{"formula": "hP6-WB₂", "xc": "PET-MAD-S 1.6 (machine-learned potential)", "mean atomic volume [Å3/atom]": 9.4, "observed": "WB2 (P6/mmm): volume 8.03 Å³/atom (diffraction)"}
{"formula": "BaTiO₃", "sg": "P2₁/m", "case": "cesium at the barium position, 1 out of 6", "xc": "DFT (PBEsol)", "total spin magnetic moment of the cell [μ_B]": 1, "maximum spin magnetic moment on a single atom [μ_B]": 0.340}
{"formula": "ScSbSe", "case": "(110) surface slab, roughly 11 angstroms thick, using the ordered phase's crystallographic axes, outermost scandium atoms replaced by aluminum", "xc": "DFT-LDA", "electronic density of states near the Fermi level (within about 0.2 eV) [states/eV per atom]": 0.501}
{"formula": "Yb2CN2O2", "sg": "P-3m1", "case": "Se substituting for N, 1 in 8", "xc": "PET-OMat-S (machine-learned potential)", "substitution energy [eV]": 3.88}